Computed values

| Formula | Space group | Case | Theory | Calculated smallest direct gap [eV] | measured |
|---|---|---|---|---|---|
| 2H delafossite InAgO2 | - | - | PBEsol+D3(BJ) | 0.980 | InAgO2 (3-layer polytype, R-3m): smallest direct gap 3.0 eV (powder, diffuse reflectance) |
| Hg2Mg3S4Se | No. 160 | lattice fixed to that of Pb2Mg3S4Se | HSE06 hybrid DFT | 1.067 | - |
| C6FI2N3O6 | No. 5 | - | N12 | 1.764 | - |
| GaAl4N5 | No. 44 | - | HSE06 hybrid DFT | 4.426 | - |
| CdSe | No. 160 | - | revTPSS | 0.778 | CdSe (P63mc): band gap 1.8 eV (295 K) |
| InSe | No. 186 | - | HSE06+D3(BJ) | 1.173 | InSe (hexagonal layered): smallest direct gap 1.4 eV |
| SO2 | No. 1 | - | HSE06+D3(BJ) | 4.564 | - |
| Cd3HgTe4 | No. 42 | - | M06-SX | 1.159 | Cd0.75Hg0.25Te (alloy, F-43m): optical gap 1.15 eV (film, electrodeposited as x = 0.72, annealed at 300 C with Hg loss, optical absorption) |
| ZnHfSe3 | No. 148 | under 6 GPa pressure | LDA+U | 1.157 | - |
| Pb2Zn5S5Se2 | No. 160 | - | HSE06 hybrid DFT | 1.830 | - |
| SiO2 | P1 | +2% uniaxial strain along [100], other dimensions held | B3LYP | 7.745 | unstrained SiO2 (P42/mnm): optical gap 8.75 eV (single crystal, 290 K, optical absorption threshold) |
| LaAgBiF | No. 129 | - | HSE06 hybrid DFT | 0.370 | - |